Ti3Al (P63/mmc): calculated and measured properties

C44. Calculations give 66.09 GPa with DFT-r2SCAN, 58.99 GPa with DFT-PBEsol and 10.1 GPa with PET-OMAD-S (machine-learned potential). Measurements give 64.1 GPa (single crystal, rectangular parallelepiped resonance) and 62.4 GPa.

Volume. Calculations give 15.59 Å³/atom with DFT (LDA), 16.61 Å³/atom with SevenNet-0 (machine-learned potential), 16.34 Å³/atom with r²SCAN+D3(BJ)-ATM, 15.98 Å³/atom with MACE-MPA-0+D3(BJ) (machine-learned potential), 16.98 Å³/atom with MEAM (force field), 16.43 Å³/atom with DFT-HSE06, 16.67 Å³/atom with SevenNet-l3i5 (machine-learned potential), 16.48 Å³/atom with r²SCAN-L, 16.67 Å³/atom with DFT-PBE, 16.56 Å³/atom with DFT-r2SCAN, 16.74 Å³/atom with PET-OMat-S (machine-learned potential), 16.13 Å³/atom with DFT-PBEsol, 16.6 Å³/atom with MACE-MPA-0 (machine-learned potential) and 16.45 Å³/atom with r²SCAN+rVV10. Measurements give 16.72 Å³/atom (300 K, diffraction).

Poisson's ratio. Calculations give 0.27 with DFT-r2SCAN and 0.288 with DFT-PBEsol. Measurements give 0.31 (polycrystal, 298 K).